crystal  symmetry  case  observed  theory  remark  result
Cr₈Fe₃MgO₁₆  No. 115  -  -  PBE+U  -  atomic volume 11.1 Å³/atom
GeBiSb₃S₇  No. 156  -  -  B3LYP  -  calculated E_gap 1.40 eV
Ni₂CdSi  No. 194  -  -  SevenNet-l3i5 (machine-learned potential)  -  bulk modulus K 114 GPa
Li₆NBi  No. 187  -  -  PET-OMat-S (machine-learned potential)  -  lowest zone-center optical phonon frequency (negative if imaginary) -218.2 1/cm
NbRuPb₂O₆  No. 123  -  -  GGA-PBE  -  lattice constant a 4.053 Å; c 8.020 Å; ρ_calc 8.879 g/cm^3; mean distance to the closest neighbouring atom 2.146 Å
Zn₄NaAs₃  No. 123  -  Zn4NaAs3 (R-3m): volume = 20.61 Å³/atom (200 K, diffraction)  PET-OMAD-S (machine-learned potential)  -  atomic volume 19.9 Å³/atom
ScBaLiTeO₆  No. 216  -  -  r²SCAN  -  directionally averaged hole effective mass (harmonic mean) 0.981 m₀
LaGe₂TaO₈  No. 119  -  -  SevenNet-l3i5 (machine-learned potential)  without LO-TO splitting  top zone-centre optical mode 840 1/cm
Zr₂LaKO₆  No. 123  -  -  GGA-PBE  doubtful  c 8.372 Å
VTa₂C₃  No. 139  +1.5% biaxial strain in the (001) plane  -  revTPSS  -  density of states within about 0.2 eV of the Fermi energy 0.437 states/eV per atom; strain energy 10.99 meV per atom; average in-plane normal stress (+ tensile, − compressive) 11.39 GPa
VOBr  -  sheet, +1.5% biaxial strain in its plane  -  GGA-PBEsol  -  work function φ 5.04 eV
ScPb2NbO6  Amm2  -  -  TPSS  -  E_form -2.31 eV atom⁻¹